| Formula | Space group | System | Method | Volume per atom [Å³ per atom] | experiment |
|---|---|---|---|---|---|
| In2Al3As4Sb | R3m | uniaxially strained by -0.8% along [11-20] | DFT-PBEsol | 26.1 | - |
| CrAs | P6_3/mmc | - | MACE-MPA-0 (machine-learned potential) | 16.5 | CrAs (Pnma): volume 15.57 Å³/atom (diffraction) |
| HfV4N5 | Immm | - | DFT (r2SCAN) | 9.4 | - |
| GdPtHgMg | F-43m | pressure: 4.5 GPa | DFT-PBE | 20.4 | - |
| Heusler TaRu2Al | Fm-3m | pressure: 15 GPa | WC | 13.7 | - |
| CaCdGeP2 | P6_3mc | uniaxially strained by -2% along [11-20] | DFT (r2SCAN) | 23.1 | - |
| Li2SbAsO6 | R-3 | R-3 ordered phase, 0% dissimilar pairs | SCAN | 10.3 | - |
| zinc-blende GaAs | - | (001) biaxial strain, ε = +1.5% | optB88-vdW | 24.0 | unstrained GaAs (F-43m): volume 22.59 Å³/atom (diffraction) |
| Ta2WVP4 | P3m1 | - | DFT-PBEsol | 14.6 | - |
| Pb2InNbO6 | Amm2 | - | DFT-PBEsol | 14.3 | - |
| CaAl2SnO6 | R32 | - | CHGNet 0.3.0+D3(BJ) (machine-learned potential) | 10.1 | - |
| Te | Pm-3m | pressure: 1 GPa | DFT-PBEsol | 30.6 | Te (P3121) at ambient pressure: volume 33.94 Å³/atom (diffraction) |